First-principles data

Calculations on skutterudite rhodium triantimonide with SCAN yield a cell volume per atom of 24.8 Å3/atom. In the lab, it shows a volume of 24.59 Å³/atom (diffraction).